DFT results

formula, symmetry, system, observed, theory, result
ZrNbC2, R-3m, compare: elements, -, DFT-LDA, V0 (LDA) 11.60 Å^3/atom; LDA formation energy -0.806 eV atom⁻¹
Sc4NiCd, F-43m, compare: elements, -, DFT-LDA, V0 (LDA) 19.28 Å^3/atom; LDA formation energy -0.345 eV atom⁻¹; largest magnetic moment on any atom from DFT-LDA 0.00 Bohr magnetons
Zr2AlC MAX phase, "P6_3/mmc, no. 194", compare: mixture, -, DFT-LDA, V0 (LDA) 16.66 Å^3/atom; LDA formation energy -0.703 eV atom⁻¹
La3Sn, "Pm-3m, no. 221", compare: elements, volume = 33.65 Å³/atom (diffraction), DFT-LDA, V0 (LDA) 29.25 Å^3/atom; LDA formation energy -0.532 eV atom⁻¹; largest magnetic moment on any atom from DFT-LDA 0.00 Bohr magnetons
La2Rh2In, "C2/c, no. 15", compare: mixture, -, DFT-LDA, V0 (LDA) 22.11 Å^3/atom; LDA formation energy -0.702 eV atom⁻¹
ZrTaN, "P4/nmm, no. 129", compare: mixture, -, DFT-LDA, V0 (LDA) 13.87 Å^3/atom; LDA formation energy -1.393 eV atom⁻¹
AuTi5N4, "R-3m, no. 166", compare: mixture, -, DFT-LDA, V0 (LDA) 10.54 Å^3/atom; LDA formation energy -1.822 eV atom⁻¹
zinc-blende BePo, F-43m, compare: elements, -, DFT-LDA, V0 (LDA) 23.97 Å^3/atom; LDA formation energy -0.022 eV atom⁻¹
TaGe, P213, compare: mixture, -, DFT-LDA, V0 (LDA) 16.07 Å^3/atom; LDA formation energy -0.369 eV atom⁻¹
La3SiN, "Pnma, no. 62", compare: mixture, -, DFT-LDA, V0 (LDA) 23.60 Å^3/atom; LDA formation energy -0.947 eV atom⁻¹; largest magnetic moment on any atom from DFT-LDA 0.00 Bohr magnetons
Fe2Co5, "C2/m, no. 12", compare: elements, -, DFT-LDA, V0 (LDA) 10.40 Å^3/atom; LDA formation energy 0.119 eV atom⁻¹; largest magnetic moment on any atom from DFT-LDA 2.52 Bohr magnetons
MgHf3N4, "Pm-3m, no. 221", compare: mixture, -, DFT-LDA, V0 (LDA) 10.88 Å^3/atom; LDA formation energy -1.984 eV atom⁻¹